Simulation summary

At the r²SCAN level, Mn2CuAs2O8 (space group P21/c) shows a magnetization M of 0.69 Bohr magnetons per atom.

At the rigid-ion Morse (force field) level, SnGeO4 (space group Imm2) shows a ΔE relative to the Cmmm configuration of 8.312 meV atom⁻¹.

According to rev-vdW-DF2, Ge2NF (space group Aem2) (at a pressure of 1.5 GPa) has an a-axis lattice constant of 7.694 Å, a unit-cell parameter b of 5.425 Å, a lattice constant c of 5.526 Å, a ρ_calc of 5.134 g/cm3, a nearest-neighbor distance averaged over all atoms of 2.002 Å and a shortest Ge–neighbor distance in the first coordination shell of 1.950 Å.

At the MS2 level, ScGaAlN3 (space group I4mm) ((001) biaxial strain, ε = -2%) shows a volume of 9.6 Å3/atom.

According to GGA-PBE, PtPdGeSi (space group P2_1/m) ((001) biaxial strain, ε = +1%) has a D(E) averaged from about 0.2 eV below to about 0.2 eV above E_F of 0.275 states/eV per atom, an E_strained − E_unstrained of 1.735 meV atom⁻¹ and a mean in-plane stress σ_∥ (positive = tensile) of 1.849 GPa.

At the WC level, Fe3Pt2 (space group P4/mmm) shows a D(E) averaged from about 0.2 eV below to about 0.2 eV above E_F of 0.734 states/eV per atom, a spin polarisation of the electronic states near the Fermi level of -36.53 % and a largest local magnetic moment (spin contribution) of 2.988 μ_B.

At the PET-OMAD-S (machine-learned potential) level, B2 ScAg (space group Pm-3m) shows a Hill shear modulus of 32.17 GPa, a Hill-averaged Young's modulus of 85.75 GPa, a stiffness matrix element C11 of 107.4 GPa, a stiffness matrix element C12 of 74.56 GPa, a stiffness matrix element C44 of 50.31 GPa and a VRH Poisson's ratio of 0.333.

According to GGA-PBEsol, RbKCa2F6 (space group Fm-3m) has an E_f of -3.43 eV per atom.

According to GGA-PBEsol, a 2D sheet of Sn2Ge2P2IBr (remark: doubtful) has an E_vac − E_CBM of 4.34 eV.

According to GGA-PBEsol, TaWRu2 (space group Pmmm) (at a pressure of 10 GPa) has a longest center-to-vertex distance in the Ta coordination polyhedron of 2.854 Å and a volumetric change of -3.100 %.

At the r²SCAN level, IrBi3 (space group Im-3) shows a volume of 28.8 Å3/atom.

Experimentally, Fe (body-centered cubic, Im-3m) has a bulk modulus of 166.4 GPa (ultrasonic). At the GGA-PBE level, hcp Fe shows a compression modulus of 290 GPa.

According to GGA-PBE, GeSi2O6 (space group C2) ((010) biaxial strain, ε = +2.4%) has an E_strained − E_unstrained of 4.502 meV atom⁻¹ and a mean in-plane stress σ_∥ (positive = tensile) of 2.375 GPa.

At the LDA level, PbSbAsO6 (space group P-31c) ((0001) biaxial strain, ε = -1.2%) shows a harmonic mean of the directional hole effective masses of 0.612 m_0, an E_strained − E_unstrained of 3.626 meV atom⁻¹ and a mean in-plane stress σ_∥ (positive = tensile) of -3.669 GPa.

According to r²SCAN+D3(BJ), Ti2CS2 (space group I4/mmm) has a ρ_calc of 3.270 g/cm3, a nearest-neighbor distance averaged over all atoms of 2.229 Å, an a-axis lattice constant of 4.048 Å and an average nearest-neighbor distance at the 2-coordinate Ti site of 2.024 Å.

According to AM05, NaSn3 (space group Pm-3m) has an E_f of -0.12 eV per atom.